Relaxed structures from a DFT study of Fe on Ta's site in LiTaO3 (R3c)

They can include metastable forms and reference structures, such as a clean host or a free molecule. Learned potentials proposed many of the starting structures, and made any amorphous part.

A periodic cell (FeLi16O48Ta15, charge -3, atomic moments summing to 3.9 μB), relaxed in r2SCAN with forces of up to 0.17 eV/Å left:
80
Lattice="5.1374 -8.8982 0 -5.1374 -8.8982 0 -5.1374 -2.9661 -9.201" pbc="T T T"
Li -2.592 -7.454 -9.197
Li -7.651 -7.415 -9.187
Li 0.006 -11.866 -8.924
Ta -5.139 -14.831 -8.479
Ta -7.724 -10.377 -8.484
Ta -2.557 -10.402 -8.47
Ta -5.112 -5.918 -8.48
O -4.187 -19.425 -7.575
O -1.591 -11.702 -7.562
O -4.462 -4.463 -7.554
O -4.152 -16.162 -7.513
O -6.782 -15.017 -7.514
O -1.655 -15.049 -7.521
O -4.468 -13.309 -7.517
O -6.684 -11.701 -7.522
O -4.222 -10.58 -7.517
O -7.04 -8.837 -7.518
O -1.92 -8.837 -7.527
O -4.129 -7.284 -7.522
Li -5.135 -8.901 -6.905
Li -2.4 -13.309 -6.825
Li -0.035 -9.034 -6.813
Li -2.668 -4.342 -6.819
Ta -2.579 -16.309 -6.193
Ta -5.131 -11.888 -6.186
Fe 0.032 -11.843 -6.194
Ta -2.559 -7.405 -6.183
O -3.548 -17.642 -5.211
O -3.249 -14.809 -5.216
O -1.075 -13.252 -5.172
O -6.101 -13.206 -5.217
O -3.502 -12.045 -5.201
O -5.779 -10.334 -5.221
O -0.686 -10.23 -5.184
O -3.565 -8.739 -5.214
O -6.06 -7.616 -5.212
O -0.928 -7.578 -5.214
O -3.229 -5.904 -5.213
O -3.389 -3.205 -5.209
Li 2.532 -10.408 -4.654
Li -0.002 -14.777 -4.643
Li -2.527 -10.399 -4.618
Li 0.002 -5.932 -4.481
Ta -2.487 -13.353 -3.933
Ta -0.034 -8.972 -3.934
Ta -5.141 -8.899 -3.887
Ta -2.61 -4.386 -3.922
O -1.641 -17.986 -2.909
O -1.572 -14.694 -2.878
O -4.223 -13.562 -2.939
O 0.909 -13.546 -2.909
O -1.926 -11.811 -2.894
O -4.154 -10.221 -2.908
O 1.011 -10.239 -2.907
O -1.664 -9.091 -2.875
O -4.476 -7.379 -2.914
O 0.634 -7.37 -2.937
O -1.568 -5.766 -2.949
O -1.898 -2.914 -2.889
Li -0.005 -11.865 -2.306
Li -2.517 -7.374 -2.258
Li 2.505 -7.398 -2.251
Li 0.021 -3.02 -2.258
Ta 0.007 -5.929 -1.651
Ta -0.001 -14.847 -1.586
Ta -2.57 -10.372 -1.591
Ta 2.577 -10.381 -1.585
O -1.012 -7.251 -0.655
O -0.985 -16.156 -0.607
O -0.64 -13.301 -0.614
O -3.565 -11.722 -0.633
O 1.573 -11.704 -0.609
O -0.923 -10.584 -0.603
O -3.223 -8.863 -0.605
O 1.911 -8.852 -0.634
O 1.649 -6.153 -0.643
O -3.477 -6.113 -0.639
O -0.644 -4.407 -0.644
O -0.929 -1.679 -0.604
Li -0.021 -8.849 0.001

A periodic cell (FeLi16O48Ta15, charge -1, atomic moments summing to 1.9 μB), relaxed in r2SCAN with forces of up to 0.13 eV/Å left:
80
Lattice="5.1374 -8.8982 0 -5.1374 -8.8982 0 -5.1374 -2.9661 -9.201" pbc="T T T"
Li -5.139 -11.834 -9.18
Li -7.669 -7.424 -9.181
Li -2.585 -7.436 -9.183
Li 0.005 -11.864 -9.011
Ta -5.138 -14.831 -8.476
Ta -7.738 -10.395 -8.465
Ta -2.54 -10.403 -8.463
Ta -5.131 -5.903 -8.466
O -4.192 -19.56 -7.454
O -4.151 -16.16 -7.506
O -6.783 -15.014 -7.51
O -1.658 -15.05 -7.538
O -4.469 -13.307 -7.513
O -6.687 -11.705 -7.531
O -4.203 -10.591 -7.517
O -7.065 -8.854 -7.52
O -1.921 -8.833 -7.541
O -4.133 -7.252 -7.518
O -4.566 -4.393 -7.46
O -1.499 -11.639 -7.448
Li -5.137 -8.899 -6.89
Li -2.449 -13.306 -6.841
Li -0.011 -9.003 -6.837
Li -2.657 -4.383 -6.845
Ta -2.564 -16.316 -6.192
Ta -5.135 -11.868 -6.191
Fe 0.012 -11.868 -6.223
Ta -2.569 -7.422 -6.193
O -3.546 -17.624 -5.205
O -3.184 -14.767 -5.234
O -6.161 -13.173 -5.231
O -0.987 -13.09 -5.228
O -3.508 -12.055 -5.203
O -0.577 -10.374 -5.232
O -5.785 -10.33 -5.23
O -3.566 -8.747 -5.225
O -6.051 -7.614 -5.223
O -0.925 -7.642 -5.228
O -3.213 -5.903 -5.216
O -3.589 -3.206 -5.236
Li 0.003 -14.775 -4.638
Li -2.519 -10.409 -4.621
Li 2.522 -10.404 -4.627
Li 0.007 -5.933 -4.527
Ta -2.506 -13.323 -3.927
Ta -0.017 -8.97 -3.933
Ta -5.138 -8.9 -3.882
Ta -2.617 -4.419 -3.924
O -1.93 -2.897 -2.951
O -1.642 -17.987 -2.911
O -1.542 -14.673 -2.94
O -4.175 -13.567 -2.934
O 0.922 -13.556 -2.9
O -1.926 -11.812 -2.892
O -4.149 -10.225 -2.908
O 1.008 -10.219 -2.896
O -1.663 -9.118 -2.935
O -4.476 -7.378 -2.912
O 0.614 -7.389 -2.941
O -1.574 -5.73 -2.935
Li 0 -11.864 -2.283
Li -2.537 -7.393 -2.271
Li 2.531 -7.403 -2.278
Li 0.007 -3.004 -2.277
Ta -0.006 -14.842 -1.587
Ta -2.567 -10.375 -1.586
Ta 2.578 -10.391 -1.588
Ta 0.007 -5.941 -1.612
O -0.995 -16.163 -0.611
O -0.644 -13.302 -0.622
O -3.563 -11.684 -0.587
O 1.575 -11.709 -0.618
O -0.921 -10.577 -0.612
O 1.948 -8.867 -0.589
O -3.219 -8.848 -0.613
O -1.022 -7.24 -0.627
O 1.647 -6.165 -0.625
O -3.513 -6.14 -0.585
O -0.62 -4.395 -0.64
O -0.917 -1.684 -0.611

A periodic cell (FeLi16O48Ta15, charge -1, atomic moments summing to 3.9 μB), relaxed in r2SCAN with forces of up to 0.15 eV/Å left:
80
Lattice="5.1374 -8.8982 0 -5.1374 -8.8982 0 -5.1374 -2.9661 -9.201" pbc="T T T"
Li -5.137 -11.85 -9.178
Li -7.667 -7.42 -9.184
Li -2.578 -7.437 -9.173
Li 0.014 -11.91 -8.993
Ta -5.137 -14.835 -8.479
Ta -7.746 -10.399 -8.455
Ta -5.115 -5.932 -8.488
Ta -2.525 -10.408 -8.449
O -4.476 -4.44 -7.577
O -4.144 -16.159 -7.508
O -1.643 -15.054 -7.542
O -6.786 -15.024 -7.521
O -4.477 -13.309 -7.511
O -6.689 -11.705 -7.526
O -1.501 -11.674 -7.458
O -4.195 -10.595 -7.512
O -7.063 -8.859 -7.517
O -1.909 -8.845 -7.52
O -4.123 -7.284 -7.534
O -4.197 -19.545 -7.447
Li -5.13 -8.9 -6.887
Li -2.652 -4.398 -6.868
Li -2.457 -13.328 -6.844
Li -0.01 -8.996 -6.808
Ta -2.561 -16.314 -6.197
Ta -5.135 -11.867 -6.19
Fe -0.003 -11.861 -6.166
Ta -2.564 -7.414 -6.188
O -0.967 -13.109 -5.251
O -3.555 -17.609 -5.203
O -3.161 -14.75 -5.244
O -6.171 -13.168 -5.23
O -3.504 -12.055 -5.204
O -5.782 -10.327 -5.232
O -0.648 -10.257 -5.206
O -3.564 -8.735 -5.218
O -6.049 -7.614 -5.223
O -0.931 -7.575 -5.209
O -3.233 -5.885 -5.231
O -3.598 -3.188 -5.246
Li -0.002 -14.787 -4.636
Li -2.532 -10.382 -4.614
Li 2.52 -10.389 -4.624
Li 0.024 -5.926 -4.527
Ta -2.539 -13.316 -3.9
Ta -0.042 -8.951 -3.923
Ta -5.139 -8.897 -3.885
Ta -2.606 -4.452 -3.902
O -1.951 -2.898 -2.97
O -1.643 -17.985 -2.912
O -1.551 -14.663 -2.934
O -4.181 -13.553 -2.941
O 0.916 -13.555 -2.901
O -1.902 -11.797 -2.923
O -4.141 -10.222 -2.918
O 0.998 -10.2 -2.896
O -1.664 -9.082 -2.89
O -4.482 -7.373 -2.913
O 0.628 -7.35 -2.942
O -1.581 -5.741 -2.929
Li 0.008 -11.854 -2.278
Li 2.534 -7.404 -2.286
Li -0.006 -2.996 -2.268
Li -2.552 -7.4 -2.249
Ta -0.008 -14.845 -1.582
Ta -2.573 -10.379 -1.584
Ta 2.574 -10.389 -1.591
Ta 0.02 -5.972 -1.587
O -0.634 -4.415 -0.669
O -0.991 -16.168 -0.606
O -0.646 -13.308 -0.617
O -3.558 -11.728 -0.647
O 1.566 -11.711 -0.625
O -0.925 -10.586 -0.611
O -3.222 -8.859 -0.599
O 1.95 -8.868 -0.585
O -1.014 -7.254 -0.618
O 1.659 -6.165 -0.615
O -3.508 -6.147 -0.591
O -0.921 -1.709 -0.639

A periodic cell (FeLi16O48Ta15, charge +1, atomic moments summing to 3.7 μB), relaxed in r2SCAN with forces of up to 0.42 eV/Å left:
80
Lattice="5.1374 -8.8982 0 -5.1374 -8.8982 0 -5.1374 -2.9661 -9.201" pbc="T T T"
Li -2.561 -16.308 -9.164
Li -5.126 -11.881 -9.168
Li -2.561 -7.406 -9.156
Li 0.005 -11.876 -9.088
Ta -5.142 -14.837 -8.476
Ta -7.729 -10.399 -8.47
Ta -2.541 -10.399 -8.468
Ta -5.126 -5.884 -8.451
O -4.222 -19.541 -7.469
O -4.133 -16.144 -7.5
O -6.781 -15.037 -7.511
O -1.643 -15.037 -7.527
O -4.499 -13.302 -7.51
O -6.707 -11.705 -7.511
O -1.514 -11.698 -7.474
O -4.2 -10.596 -7.513
O -7.065 -8.855 -7.519
O -1.924 -8.851 -7.526
O -4.129 -7.236 -7.509
O -4.547 -4.343 -7.475
Li -2.557 -13.343 -6.905
Li -5.128 -8.892 -6.863
Li -0.001 -8.929 -6.862
Li -2.615 -4.453 -6.875
Fe -0.036 -11.789 -6.289
Ta -2.545 -16.326 -6.198
Ta -5.14 -11.851 -6.198
Ta -2.573 -7.43 -6.191
O -0.876 -13.045 -5.268
O -0.603 -10.41 -5.339
O -3.703 -3.152 -5.254
O -3.565 -17.625 -5.217
O -3.121 -14.734 -5.241
O -6.207 -13.147 -5.227
O -3.492 -12.086 -5.211
O -5.782 -10.332 -5.225
O -3.569 -8.744 -5.222
O -0.92 -7.657 -5.224
O -6.049 -7.625 -5.22
O -3.195 -5.883 -5.217
Li -5.123 -14.838 -4.605
Li -2.565 -10.399 -4.584
Li 2.55 -10.364 -4.555
Li -5.108 -5.937 -4.604
Ta -2.61 -13.331 -3.858
Ta -5.137 -8.903 -3.875
Ta 0.024 -8.892 -3.887
Ta -2.548 -4.517 -3.856
O -1.546 -14.647 -2.953
O -1.638 -9.137 -2.963
O -1.952 -2.92 -2.961
O -1.645 -18.004 -2.916
O -4.22 -13.558 -2.904
O 0.924 -13.547 -2.932
O -1.912 -11.816 -2.927
O -4.133 -10.226 -2.914
O 1.004 -10.22 -2.922
O -4.484 -7.367 -2.919
O 0.642 -7.374 -2.917
O -1.56 -5.788 -2.894
Li 0.007 -11.859 -2.278
Li -2.571 -7.456 -2.267
Li 2.587 -7.419 -2.275
Li -0.021 -2.952 -2.257
Ta -0.002 -14.833 -1.587
Ta -2.561 -10.387 -1.584
Ta 2.569 -10.395 -1.585
Ta 0.011 -5.943 -1.52
O -1 -16.151 -0.62
O -0.639 -13.301 -0.624
O -3.563 -11.684 -0.592
O 1.569 -11.707 -0.619
O -0.918 -10.589 -0.62
O 1.949 -8.861 -0.596
O -3.194 -8.842 -0.63
O -1.003 -7.264 -0.592
O -3.506 -6.144 -0.587
O 1.662 -6.145 -0.6
O -0.628 -4.4 -0.608
O -0.919 -1.703 -0.626

A periodic cell (FeLi16O48Ta15, charge +3), relaxed in r2SCAN with forces of up to 0.47 eV/Å left:
80
Lattice="5.1374 -8.8982 0 -5.1374 -8.8982 0 -5.1374 -2.9661 -9.201" pbc="T T T"
Li -2.716 -16.342 -9.129
Li -5.065 -11.926 -9.127
Li -2.534 -7.404 -9.122
Ta -5.247 -6.113 -8.607
Ta -5.154 -14.813 -8.474
Ta -7.643 -10.399 -8.516
Ta -2.525 -10.386 -8.448
O -4.139 -16.125 -7.5
O -6.785 -15.028 -7.497
O -1.68 -15.046 -7.518
O -4.492 -13.278 -7.527
O -6.717 -11.709 -7.468
O -1.426 -11.568 -7.494
O -4.193 -10.597 -7.498
O -7.107 -8.868 -7.511
O -1.926 -8.802 -7.541
O -4.165 -7.236 -7.497
O -4.208 -19.498 -7.436
O -4.638 -4.471 -7.176
Li -5.163 -17.679 -6.904
Li -2.495 -13.262 -6.948
Li -5.143 -8.921 -6.799
Li -2.472 -4.487 -6.766
Ta -2.57 -16.301 -6.172
Ta -5.102 -11.851 -6.183
Fe 0.192 -11.6 -6.227
Ta -2.6 -7.429 -6.191
O -0.361 -13.327 -6.029
O -3.617 -17.629 -5.222
O -3.152 -14.736 -5.186
O -6.155 -13.154 -5.207
O -3.404 -12.12 -5.233
O -0.592 -10.532 -5.193
O -5.74 -10.335 -5.211
O -3.58 -8.734 -5.213
O -0.935 -7.717 -5.225
O -6.071 -7.634 -5.22
O -3.159 -5.853 -5.223
O -3.538 -3 -5.245
Li -5.221 -14.868 -4.745
Li -2.518 -19.195 -4.537
Li -2.619 -10.399 -4.546
Li -5.048 -6.017 -4.524
Ta -5.145 -8.894 -3.866
Ta -2.771 -13.345 -3.769
Ta 0.025 -8.854 -3.849
Ta -2.539 -4.475 -3.842
O -1.551 -14.594 -3.002
O 0.909 -13.525 -2.961
O -1.647 -18.016 -2.908
O -1.948 -11.831 -2.93
O -4.124 -10.21 -2.905
O 1.001 -10.217 -2.92
O -1.634 -9.132 -2.928
O -4.509 -7.336 -2.945
O 0.671 -7.344 -2.899
O -1.585 -5.791 -2.893
O -1.931 -2.91 -2.922
O -4.332 -13.48 -2.81
Li -2.636 -7.442 -2.356
Li -2.478 -16.322 -2.253
Li -0.019 -11.855 -2.271
Li -5.204 -11.734 -2.336
Ta -0.015 -14.793 -1.599
Ta -2.573 -10.379 -1.56
Ta 2.545 -10.391 -1.565
Ta -0.002 -6.02 -1.542
O -1.062 -16.108 -0.691
O -0.643 -13.277 -0.625
O 1.554 -11.706 -0.615
O -0.931 -10.577 -0.615
O -3.253 -8.872 -0.572
O 1.956 -8.853 -0.585
O -0.99 -7.339 -0.586
O -3.532 -6.182 -0.586
O 1.606 -6.1 -0.596
O -0.76 -4.49 -0.566
O -0.922 -1.708 -0.588
O -3.608 -11.665 -0.531
Li -0.082 -17.748 -0.098

A periodic cell (FeLi16O48Ta15, charge -2, atomic moments summing to 4.8 μB), relaxed in r2SCAN with forces of up to 0.19 eV/Å left:
80
Lattice="5.1374 -8.8982 0 -5.1374 -8.8982 0 -5.1374 -2.9661 -9.201" pbc="T T T"
Li -5.149 -11.829 -9.19
Li -7.661 -7.415 -9.186
Li -2.585 -7.449 -9.192
Li -0.008 -11.859 -8.956
Ta -5.139 -14.832 -8.479
Ta -7.734 -10.382 -8.466
Ta -2.554 -10.404 -8.464
Ta -5.12 -5.908 -8.467
O -4.198 -19.479 -7.534
O -4.149 -16.161 -7.512
O -6.783 -15.019 -7.513
O -1.651 -15.047 -7.527
O -4.472 -13.304 -7.519
O -6.692 -11.703 -7.522
O -1.574 -11.694 -7.536
O -4.221 -10.581 -7.519
O -7.049 -8.845 -7.522
O -1.922 -8.839 -7.531
O -4.132 -7.268 -7.518
O -4.488 -4.423 -7.531
Li -5.136 -8.899 -6.896
Li -2.44 -13.309 -6.837
Li -0.029 -9.014 -6.827
Li -2.658 -4.36 -6.816
Ta -2.576 -16.311 -6.189
Ta -5.134 -11.879 -6.187
Ta -2.56 -7.412 -6.186
Fe 0.004 -11.862 -6.138
O -3.547 -17.64 -5.212
O -3.228 -14.797 -5.223
O -6.119 -13.196 -5.222
O -1.045 -13.213 -5.213
O -3.5 -12.047 -5.206
O -5.781 -10.333 -5.223
O -0.64 -10.288 -5.208
O -3.565 -8.741 -5.218
O -6.058 -7.616 -5.216
O -0.926 -7.604 -5.218
O -3.222 -5.9 -5.216
O -3.45 -3.199 -5.206
Li -0.003 -14.782 -4.646
Li -2.524 -10.395 -4.637
Li -2.597 -1.509 -4.644
Li 0.001 -5.932 -4.501
Ta -2.501 -13.338 -3.923
Ta -0.022 -8.962 -3.921
Ta -5.139 -8.9 -3.889
Ta -2.608 -4.397 -3.916
O -1.64 -17.989 -2.911
O -1.563 -14.68 -2.901
O -4.198 -13.565 -2.946
O 0.918 -13.548 -2.905
O -1.916 -11.813 -2.906
O -4.147 -10.222 -2.911
O 1.007 -10.23 -2.902
O -1.656 -9.099 -2.901
O -4.479 -7.375 -2.917
O 0.634 -7.382 -2.947
O -1.567 -5.757 -2.947
O -1.903 -2.913 -2.905
Li 0.001 -11.866 -2.28
Li -2.528 -7.38 -2.267
Li 2.521 -7.4 -2.254
Li 0.017 -3.011 -2.267
Ta 0 -14.845 -1.584
Ta -2.574 -10.376 -1.585
Ta 2.581 -10.383 -1.583
Ta 0.001 -5.933 -1.623
O -0.992 -16.156 -0.611
O -0.639 -13.299 -0.619
O -3.563 -11.715 -0.626
O 1.573 -11.704 -0.612
O -0.924 -10.583 -0.609
O -3.217 -8.857 -0.612
O 1.919 -8.851 -0.628
O -1.013 -7.251 -0.647
O 1.646 -6.153 -0.643
O -3.487 -6.125 -0.623
O -0.633 -4.399 -0.648
O -0.924 -1.678 -0.604

A periodic cell (FeLi16O48Ta15, atomic moments summing to 2.9 μB), relaxed in r2SCAN with forces of up to 0.21 eV/Å left:
80
Lattice="5.1374 -8.8982 0 -5.1374 -8.8982 0 -5.1374 -2.9661 -9.201" pbc="T T T"
Li -5.135 -11.856 -9.17
Li -7.691 -7.419 -9.173
Li -2.572 -7.421 -9.174
Li 0.002 -11.864 -9.021
Ta -5.138 -14.832 -8.481
Ta -7.746 -10.399 -8.458
Ta -2.537 -10.41 -8.46
Ta -5.132 -5.893 -8.46
O -4.203 -19.559 -7.453
O -4.14 -16.153 -7.51
O -6.781 -15.027 -7.515
O -1.649 -15.039 -7.529
O -4.482 -13.303 -7.518
O -6.697 -11.706 -7.523
O -1.505 -11.658 -7.456
O -4.204 -10.594 -7.519
O -7.066 -8.855 -7.521
O -1.923 -8.843 -7.531
O -4.133 -7.243 -7.516
O -4.557 -4.372 -7.459
Li -2.49 -13.311 -6.855
Li -0.006 -8.982 -6.853
Li -5.134 -8.9 -6.878
Li -2.636 -4.405 -6.856
Ta -2.558 -16.319 -6.197
Ta -5.138 -11.863 -6.196
Fe 0.004 -11.868 -6.168
Ta -2.571 -7.426 -6.196
O -0.94 -13.072 -5.269
O -0.579 -10.426 -5.271
O -3.606 -3.174 -5.264
O -3.562 -17.627 -5.217
O -3.159 -14.755 -5.234
O -6.173 -13.165 -5.226
O -3.498 -12.068 -5.216
O -5.78 -10.329 -5.23
O -3.567 -8.745 -5.225
O -0.92 -7.666 -5.226
O -6.052 -7.618 -5.223
O -3.205 -5.889 -5.226
Li -2.541 -10.408 -4.623
Li 2.546 -10.382 -4.62
Li -5.121 -5.905 -4.623
Li 0.005 -5.938 -4.558
Ta -2.575 -13.324 -3.888
Ta -5.136 -8.9 -3.88
Ta 0.019 -8.914 -3.89
Ta -2.592 -4.465 -3.894
O -1.545 -14.655 -2.954
O -1.647 -9.124 -2.954
O -1.941 -2.906 -2.962
O -1.644 -17.992 -2.915
O -4.196 -13.556 -2.925
O 0.92 -13.555 -2.913
O -1.917 -11.811 -2.918
O -4.142 -10.226 -2.911
O 1.007 -10.222 -2.912
O -4.48 -7.372 -2.917
O 0.633 -7.377 -2.93
O -1.572 -5.75 -2.921
Li 0.002 -11.865 -2.277
Li -2.555 -7.419 -2.271
Li 2.563 -7.405 -2.277
Li -0.009 -2.975 -2.27
Ta -0.004 -14.838 -1.588
Ta -2.566 -10.378 -1.588
Ta 2.575 -10.392 -1.589
Ta -0.001 -5.94 -1.549
O -1.004 -16.156 -0.618
O -0.644 -13.3 -0.626
O -3.565 -11.682 -0.589
O 1.571 -11.709 -0.624
O -0.921 -10.582 -0.62
O 1.945 -8.863 -0.596
O -3.207 -8.845 -0.62
O -1.01 -7.251 -0.615
O -3.514 -6.147 -0.585
O 1.646 -6.148 -0.618
O -0.631 -4.395 -0.625
O -0.919 -1.69 -0.617

A periodic cell (FeLi16O48Ta15, charge +2, atomic moments summing to 4.5 μB), relaxed in r2SCAN with forces of up to 0.18 eV/Å left:
80
Lattice="5.1374 -8.8982 0 -5.1374 -8.8982 0 -5.1374 -2.9661 -9.201" pbc="T T T"
Li -2.591 -16.307 -9.152
Li -5.126 -11.889 -9.156
Li -0.001 -11.868 -9.187
Li -2.544 -7.396 -9.152
Ta -5.138 -14.829 -8.481
Ta -7.718 -10.391 -8.482
Ta -2.555 -10.392 -8.481
Ta -5.139 -5.925 -8.483
O -4.259 -19.54 -7.481
O -4.114 -16.126 -7.502
O -6.772 -15.062 -7.505
O -1.625 -15.015 -7.501
O -4.514 -13.292 -7.507
O -6.727 -11.699 -7.501
O -1.49 -11.721 -7.502
O -4.196 -10.598 -7.507
O -7.074 -8.854 -7.511
O -1.909 -8.876 -7.505
O -4.129 -7.237 -7.506
O -4.509 -4.336 -7.498
Li -5.106 -17.76 -6.91
Li -2.598 -13.345 -6.904
Li -2.562 -4.49 -6.902
Li -5.134 -8.9 -6.842
Fe 0 -11.877 -6.407
Ta -2.538 -16.327 -6.192
Ta -5.146 -11.837 -6.193
Ta -2.585 -7.445 -6.19
O -0.853 -13.024 -5.287
O -0.62 -10.536 -5.295
O -3.697 -3.123 -5.282
O -3.584 -17.623 -5.216
O -3.12 -14.73 -5.235
O -6.219 -13.141 -5.229
O -3.506 -12.089 -5.204
O -5.782 -10.32 -5.221
O -3.576 -8.747 -5.216
O -0.914 -7.713 -5.23
O -6.049 -7.619 -5.212
O -3.186 -5.884 -5.218
Li -5.131 -14.829 -4.655
Li -2.608 -10.405 -4.554
Li -5.096 -5.951 -4.567
Li 2.568 -10.34 -4.544
Ta -5.138 -8.898 -3.866
Ta -2.636 -13.335 -3.843
Ta 0.048 -8.838 -3.838
Ta -2.543 -4.524 -3.843
O -1.623 -9.13 -2.955
O -1.957 -2.92 -2.96
O -1.651 -18.007 -2.916
O -1.552 -14.638 -2.947
O -4.234 -13.544 -2.885
O 0.919 -13.543 -2.935
O -1.912 -11.813 -2.934
O -4.129 -10.219 -2.906
O 0.997 -10.228 -2.932
O -4.489 -7.359 -2.917
O 0.674 -7.349 -2.887
O -1.558 -5.797 -2.884
Li -2.517 -16.314 -2.272
Li 0.003 -11.865 -2.267
Li -2.588 -7.462 -2.276
Li -0.027 -2.929 -2.277
Ta -0.005 -14.822 -1.585
Ta -2.553 -10.386 -1.584
Ta 2.564 -10.401 -1.584
Ta 0.004 -5.934 -1.506
O -1.015 -16.145 -0.63
O -0.638 -13.294 -0.619
O -3.561 -11.682 -0.585
O 1.568 -11.706 -0.616
O -0.918 -10.585 -0.613
O 1.946 -8.862 -0.595
O -3.187 -8.836 -0.632
O -0.996 -7.257 -0.576
O -3.514 -6.143 -0.58
O 1.653 -6.13 -0.576
O -0.648 -4.397 -0.587
O -0.92 -1.708 -0.628

A periodic cell (FeLi16O48Ta15, charge +5), relaxed in r2SCAN with forces of up to 0.52 eV/Å left:
80
Lattice="5.1374 -8.8982 0 -5.1374 -8.8982 0 -5.1374 -2.9661 -9.201" pbc="T T T"
Li -2.677 -16.376 -9.148
Li -7.689 -16.157 -9.144
Li -5.124 -11.897 -9.103
Ta -2.626 -10.241 -8.663
Ta -5.265 -6.063 -8.634
Ta -5.109 -14.845 -8.524
Ta -7.763 -10.424 -8.407
O -0.045 -12.779 -7.609
O -4.117 -16.119 -7.465
O -6.733 -15.107 -7.491
O -1.642 -15.015 -7.473
O -6.699 -11.719 -7.468
O -4.115 -10.671 -7.504
O -7.08 -8.868 -7.49
O -1.909 -8.944 -7.453
O -4.139 -7.166 -7.515
O -4.531 -13.353 -7.449
O -1.213 -11.994 -7.376
O -4.16 -19.506 -7.193
Li -5.132 -17.745 -6.914
Li -5.122 -8.926 -6.874
Li -7.437 -13.422 -6.815
Li -2.65 -13.435 -6.831
Ta -2.521 -16.331 -6.182
Ta -5.08 -11.831 -6.176
Ta -2.595 -7.444 -6.204
Fe 0.067 -11.754 -5.944
Li -5.107 -14.838 -5.465
O -3.189 -5.839 -5.268
O -3.601 -17.616 -5.19
O -3.124 -14.738 -5.208
O -6.14 -13.179 -5.208
O -3.416 -12.097 -5.212
O -0.628 -10.457 -5.162
O -5.755 -10.334 -5.216
O -3.582 -8.744 -5.217
O -0.932 -7.671 -5.201
O -6.059 -7.617 -5.17
O -3.568 -3.139 -5.206
O -0.701 -13.006 -5.086
Li -2.52 -19.21 -4.57
Li -2.63 -10.383 -4.501
Li -5.087 -5.972 -4.521
Ta -5.115 -8.903 -3.886
Ta -2.481 -4.546 -3.862
Ta -2.701 -13.367 -3.797
Ta 0.026 -8.765 -3.828
O 0.984 -10.228 -2.971
O -1.969 -2.945 -2.976
O -1.625 -18.047 -2.901
O -1.558 -14.637 -2.933
O 0.935 -13.585 -2.95
O -1.918 -11.802 -2.933
O -4.111 -10.189 -2.862
O -1.617 -9.094 -2.907
O -4.516 -7.391 -2.86
O -4.243 -13.491 -2.783
O 0.74 -7.368 -2.786
O -1.602 -5.857 -2.822
Li -2.445 -16.326 -2.58
Li 0.007 -11.879 -2.358
Li -5.198 -11.758 -2.404
Li -2.645 -7.484 -2.223
Ta -0.002 -14.803 -1.577
Ta -2.516 -10.367 -1.56
Ta 2.501 -10.401 -1.617
Ta -0.078 -6.008 -1.573
Li -5.132 -8.933 -0.792
O -0.945 -1.761 -0.705
O -1.006 -16.179 -0.614
O -0.678 -13.298 -0.62
O 1.563 -11.758 -0.639
O -0.895 -10.569 -0.591
O -3.176 -8.813 -0.604
O -0.729 -4.451 -0.562
O -3.582 -11.566 -0.469
O 1.963 -8.896 -0.546
O -0.987 -7.247 -0.508
O -3.558 -6.173 -0.517
O 1.621 -6.035 -0.522

A periodic cell (FeLi16O48Ta15, charge +4, atomic moments summing to 2.8 μB), relaxed in r2SCAN with forces of up to 0.19 eV/Å left:
80
Lattice="5.1374 -8.8982 0 -5.1374 -8.8982 0 -5.1374 -2.9661 -9.201" pbc="T T T"
Li -2.705 -16.408 -9.129
Li -7.665 -16.184 -9.115
Li -5.096 -11.904 -9.11
Ta -5.265 -6.175 -8.693
Ta -2.641 -10.216 -8.64
Ta -5.096 -14.84 -8.494
Ta -7.654 -10.434 -8.493
O -0.4 -12.208 -7.675
O -1.7 -11.941 -7.606
O -4.091 -16.118 -7.451
O -6.715 -15.087 -7.455
O -1.563 -15.005 -7.451
O -6.681 -11.718 -7.479
O -4.154 -10.641 -7.517
O -7.074 -8.876 -7.493
O -1.907 -8.903 -7.484
O -4.117 -7.215 -7.519
O -4.505 -13.348 -7.427
O -4.173 -19.465 -7.261
Li -5.146 -17.741 -6.881
Li -2.637 -13.492 -6.782
Li -7.44 -13.405 -6.768
Li -5.117 -8.922 -6.842
Ta -2.505 -16.345 -6.167
Ta -5.084 -11.827 -6.171
Ta -2.598 -7.433 -6.187
Fe 0.101 -11.761 -5.86
Li -5.104 -14.842 -5.418
O -3.547 -17.615 -5.168
O -3.105 -14.741 -5.214
O -6.164 -13.156 -5.206
O -0.8 -13.023 -5.182
O -3.459 -12.088 -5.164
O -0.636 -10.404 -5.168
O -5.752 -10.33 -5.2
O -3.553 -8.761 -5.206
O -0.919 -7.697 -5.205
O -6.017 -7.619 -5.181
O -3.191 -5.855 -5.239
O -3.505 -3.145 -5.229
Li -2.596 -10.405 -4.496
Li -7.645 -10.342 -4.527
Li -5.107 -5.923 -4.55
Ta -5.097 -8.895 -3.886
Ta 0.032 -8.865 -3.859
Ta -2.647 -13.363 -3.804
Ta -2.516 -4.53 -3.835
O -1.582 -18.062 -2.871
O -1.545 -14.649 -2.92
O 0.949 -13.584 -2.905
O -1.934 -11.826 -2.861
O -4.094 -10.187 -2.853
O 1.022 -10.232 -2.92
O -1.592 -9.111 -2.874
O -1.595 -5.87 -2.863
O -1.944 -2.954 -2.933
O -4.234 -13.51 -2.819
O -4.504 -7.395 -2.849
O 0.756 -7.406 -2.84
Li -5.167 -11.781 -2.538
Li -2.424 -16.363 -2.419
Li 0.01 -11.884 -2.331
Li -2.631 -7.496 -2.247
Ta -0.025 -6.053 -1.687
Ta 0.012 -14.802 -1.567
Ta 2.534 -10.407 -1.583
Ta -2.511 -10.408 -1.55
Li -5.135 -8.923 -0.852
O -1.032 -16.164 -0.625
O -0.649 -13.302 -0.588
O 1.586 -11.746 -0.599
O -0.888 -10.576 -0.566
O 1.947 -8.865 -0.605
O -3.196 -8.843 -0.576
O -0.964 -7.284 -0.564
O 1.608 -6.019 -0.576
O -0.774 -4.528 -0.597
O -0.914 -1.756 -0.625
O -3.572 -11.606 -0.455
O -3.529 -6.189 -0.541
